Calculated properties

1. ZnLiKS<sub>2</sub> in I-4m2: DFT-r2SCAN atomic volume 20.5 Å³/atom
2. Heusler GaNbRu<sub>2</sub> in Fm-3m: r²SCAN, from the Fermi surface average plasma frequency ω<sub>p</sub> 1.22 eV
3. Sn<sub>2</sub>ZnSrO<sub>6</sub> in R3: DFT-HSE06 ΔH<sub>f</sub> -1.92 eV atom⁻¹
4. ReMo<sub>2</sub>Hf<sub>3</sub>Ge<sub>3</sub> in Amm2: DFT-r2SCAN ΔH<sub>f</sub> -0.53 eV atom⁻¹
5. Li3CoN2 in Immm: DFT-r2SCAN ΔH<sub>f</sub> -0.33 eV atom⁻¹
6. Ca(IO3)(OH) in P1: r²SCAN+rVV10 ρ 3.93 g/cm³, formation energy with respect to competing phases 71 meV per atom, E<sub>coh</sub> per atom 3.93 eV atom⁻¹
7. AuThSr<sub>3</sub>As<sub>3</sub> in Pm-3m: DFT-HSE06 bandgap calculated with the HSE06 hybrid functional 1.16 eV
8. ZrSiTe in P-6m2: r²SCAN+rVV10 atomic volume 24.9 Å³/atom; vs experiment: ZrSiTe (P4/nmm): volume = 21.66 Å³/atom (295 K, diffraction)
9. Al<sub>3</sub>BeAu<sub>2</sub>Hf<sub>3</sub> in P-62m: DFT-r2SCAN magnetic moment per atom 0.00 Bohr magnetons per atom
10. Rh<sub>2</sub>PrSi<sub>2</sub> in I4/mmm: DFT-r2SCAN ρ(300 K) 24.1 uOhm cm; vs experiment: resistivity = 85 μΩ cm (ThCr2Si2-type body-centred tetragonal, single crystal, in the basal plane, 300 K, ac four-probe)
11. KSiBO4 in Pna21, gap: HSE06, wavelength: 589, thickness: 500: r²SCAN with independent particles and HSE06's gap variation of the optical absorption onset with polarisation 0.25 eV, linear absorption coefficient at a wavelength of 589 nm 0.00 per μm, independent-particle electronic dielectric constant 2.46, Abbe value 90.0
12. ScCa<sub>2</sub>S<sub>3</sub> in P-3m1: DFT-r2SCAN width of the transparency window above the lowest plasmon 0.00 eV, bandwidth of hyperbolic dispersion 0.62 eV, metric chroma (C*) 30, lightness in CIE L*a*b* colour space 31, color coordinate a* 25, b* component in CIE L*a*b* color space -16
13. WBa<sub>3</sub>O<sub>5</sub>Cl<sub>2</sub> in Amm2: r²SCAN+rVV10 (remark: without LO-TO splitting) maximum zone-center phonon frequency (no LO-TO splitting) 956 cm^-1
14. AgGeBr<sub>3</sub> in R3c: r²SCAN+rVV10 magnetic moment per atom 0.00 Bohr magnetons per atom
15. AlSiTe<sub>3</sub> in R-3: G0W0 from r²SCAN (with r²SCAN's spin-orbit coupling added) calculated direct bandgap E<sub>g</sub>,dir (G0W0 with SOC) 2.13 eV, calculated ΔE<sub>g</sub> (direct minus fundamental, SOC-corrected G0W0) 0.13 eV
16. BaKGeP<sub>2</sub> in Fmmm: DFT-r2SCAN atomic volume 30.8 Å³/atom
17. CaLiGe in Pnma: DFT-r2SCAN atomic volume 21.5 Å³/atom
18. Be<sub>7</sub>P<sub>2</sub>Se<sub>4</sub> in P6<sub>3</sub>/mmc: r²SCAN+rVV10 magnetic moment per atom 0.00 Bohr magnetons per atom
19. Ag<sub>3</sub>HS<sub>2</sub> in R-3m: DFT-r2SCAN ρ 5.22 g/cm³, formation energy with respect to competing phases 28 meV per atom
20. PtBe<sub>2</sub>Se<sub>3</sub> in Cc: DFT-r2SCAN atomic volume 18.6 Å³/atom
21. SbAs<sub>3</sub>Te<sub>6</sub> in P3m1: optB86b-vdW atomic volume 29.7 Å³/atom
22. ordered K<sub>0.5</sub>Na<sub>0.5</sub>AsH<sub>2</sub> in C2: DD-r²SCANH with spin-orbit coupling energy by which the lowest direct gap exceeds the band gap with the DD-r2SCANH functional 0.04 eV
23. K<sub>4</sub>Ge<sub>2</sub>SiTe<sub>6</sub> in P-1: DFT-r2SCAN atomic volume 35.4 Å³/atom
24. K3NbWO7 in Pnnm: DFT-HSE06 calculated bandgap energy 3.19 eV